Computed values

With DFT (PBEsol), we obtain for TiO2-II (space group Pbcn) a cell volume per atom of 10 A^3/atom. In the lab, TiO2 (P42/mnm) shows a volume of 10.41 Å³/atom (diffraction). With DFT (PBE), we obtain for La2YTi3O9 (space group P-3m1) (at 2 GPa) a DOS near EF (about ±0.4 eV) of 0.417 states/eV per atom. With CHGNet 0.3.0 (machine-learned potential), we obtain for ordered Na0.5Li0.5NbO3 (space group R3, no. 146) (under biaxial strain of +2% in the (0001) plane, other dimensions fixed) an E(ε) − E(0) of 3.882 meV per atom and a mean in-plane stress (negative in compression) of 2.487 GPa. With DFT (PBE), we obtain for beta-NaFeO2-type zinc germanium nitride (-1.2% (001) biaxial strain) a cell volume per atom of 12 A^3/atom. When unstrained ZnGeN2 (Pna21) is measured, the volume is 11.40 Å³/atom (diffraction). With MACE-MPA-0 (machine-learned potential), we obtain for FeNi (space group C2/c, no. 15) a ΔHf of 0.0 eV per atom. Calculations on Sc2InN3 (space group Immm) with PET-OMAD-S (machine-learned potential) (remark: without LO-TO splitting) yield a highest optical phonon frequency at Γ of 543 cm⁻¹. Calculations on SnMnNa2Te4 (space group Cm, no. 8) with MACE-MPA-0 (machine-learned potential) yield a softest optical mode frequency at q = 0 (negative if unstable) of 33.36 cm⁻¹. With DFT (PBEsol), we obtain for Ti5CN4 (space group R-3m, no. 166) (under biaxial strain of -3% in the (11-20) plane, other dimensions fixed) a theoretical energy gap of 0.0 eV. With DFT (PBEsol), we obtain for 4H diamond (C) (space group P63/mmc) an incompressibility of 452 GPa. In experiments on C (diamond, Fd-3m), the bulk modulus is 442 GPa. With DFT (PBE), we obtain for Bi2SnPb (space group P3m1, no. 156) (at the lattice parameters of PbGeBi2) an average nearest-neighbor distance ⟨dNN⟩ of 3.143 Å and a mean distance d_avg of the 3 nearest atoms from the Sn site of 3.116 Å. Calculations on MgCl2 (space group P42/mnm) with PBE+D3 yield a hole eff. mass (directional harmonic avg.) of 1.515 m_e. Calculations on Mo3NbN4 (space group P-3m1, no. 164) with r2SCAN meta-GGA yield a DOS near EF (about ±0.2 eV) of 0.446 states/eV per atom.